Calculated properties

With HSE06@PBE, we obtain for InGa2AlP4 in Pm a theoretical band gap of 2.19 eV.
Calculations on VSn2S5Se in P3m1 with HSEsol yield a theoretical band gap of 0.00 eV.
With PBE, we obtain for tetragonal rutile SnO2 a theoretical band gap of 1.07 eV. Measurements on it find a band gap of 3.5 eV (n-type electrode).
Calculations on MnZrO3 in R-3 with PBE yield a theoretical band gap of 2.30 eV.
Calculations on LaYAl2O6 in I-42m with HSE06@PBE yield a theoretical band gap of 5.44 eV.
Calculations on GaAl2As2Sb in P3m1 with PBEsol+SOC yield a theoretical band gap of 0.00 eV.
With HSEsol, we obtain for Si2N2O in Cmc21 (at 16 GPa) a theoretical band gap of 7.19 eV.
With LDA, we obtain for Mo2Se3Te in P3m1 a theoretical band gap of 0.50 eV. In experiments on Mo2Se3Te (alloy, P63/mmc), the optical gap is 1.42 eV (1 layer, photoluminescence peak).